Calculated properties

At the r²SCAN level, O2SSm2 (space group P-3m1) shows a formation energy of -3.45 eV/atom. In experiments on O2SSm2 (P-3m1), the formation enthalpy is -1747 kJ/mol (powder, average of compiled experimental values).
At the DD-r2SCANH with spin-orbit coupling level, CaH4Lu2O2 (space group Imm2) shows a theoretical band gap of 4.38 eV.
According to r²SCAN, BaFNSr (space group R3m) (remark: without LO-TO splitting) has a highest zone-center phonon of 421 cm-1.
At the GGA-PBEsol level, Li4Al4Si3 (space group Immm) (wavelength: 300, thickness: 10) shows a least plasma energy over polarisations of 3.86 eV, a reflectance at 300 nm of 75 %, a plasmonic quality −ε1/ε2 at 300 nm of 1.40, a lightness L* of 84, a redness a* of 0.00 and a yellowness b* of -1.
According to r²SCAN, CsHO5Ta2 (space group I4_1md) has a volume of 15.7 Å³/atom.
According to r²SCAN, FO3SnTa (space group Pna2_1) has a theoretical band gap of 2.93 eV.
According to r2SCAN, of the electrons alone, at long wavelengths, B7ClO13Zn3 (space group R3c) has a birefringence of 0.039 and a refractive index of 1.760.
According to r2SCAN+rVV10, averaged at 300 K, Ga2Te2Se (space group Cc) has a mean hole mass of 0.61 mₑ.